Zr$_{2}$CN (space group Pnma, #62) / r2SCAN / average volume per atom 12.6 Å3/atom
MgGaAlSe$_{4}$ (space group I$\bar{4}$, #82) / PBEsol+D3 / average volume per atom 24.2 Å3/atom
Ga2InAlP3As (space group Pm) / PBEsol / average volume per atom 22.1 Å3/atom
Pd2Se3S (space group P21), +1% uniaxial strain along [010] / rev-vdW-DF2 / average volume per atom 20.8 Å3/atom
ZnGeN$_{2}$ (space group R3m, #160) / AM05 / average volume per atom 11.7 Å3/atom [experiment: ZnGeN2 (Pna21): volume 11.40 Å³/atom (diffraction)]
TiMoSi$_{4}$ (space group Amm2, #38) / PBEsol / average volume per atom 13.9 Å3/atom
CdF$_{2}$ (space group P4$_{2}$/mnm, #136) / PBE+U / average volume per atom 16.1 Å3/atom [experiment: CdF2 (Fm-3m): volume 13.03 Å³/atom (diffraction)]
WN (space group P63mc) / r2SCAN / average volume per atom 11.7 Å3/atom [experiment: WN (P-6m2): volume 10.23 Å³/atom (diffraction)]
Pb6S5Se (space group P-6m2) / r2SCAN / average volume per atom 32.9 Å3/atom
γ-Si3N4 (space group Fd-3m), at 16 GPa / PET-OMat-S (machine-learned potential) / average volume per atom 8.0 Å3/atom [experiment: Si3N4 (P63/m) at ambient pressure: volume 10.39 Å³/atom (150 K, diffraction)]
WSeS (space group Cm, #8), under biaxial strain of -1% in the (001) plane / PET-OMAD-S+D3(BJ) (machine-learned potential) / average volume per atom 17.4 Å3/atom
Fe$_{6}$Co$_{6}$PtNi (space group P4mm, #99), under biaxial strain of +1% in the (100) plane / PET-OMat-S (machine-learned potential) / average volume per atom 11.8 Å3/atom
NbW3Se8 (space group Imm2), at 6 GPa / GFN1-xTB (tight binding) / average volume per atom 17.0 Å3/atom
4H-SiC (space group P6$_{3}$mc, #186) / rev-vdW-DF2 / average volume per atom 10.4 Å3/atom [experiment: SiC (R3m): volume 10.35 Å³/atom (diffraction)]
AgSbO$_{2}$ (space group P4mm, #99) / PBE+D3(BJ) / average volume per atom 14.7 Å3/atom
delta-Ni$_{5}$Ga$_{3}$, +2% uniaxial strain parallel to [100] / PBE / average volume per atom 12.0 Å3/atom [experiment: unstrained Ni5Ga3 (Cmmm): volume 11.92 Å³/atom (diffraction)]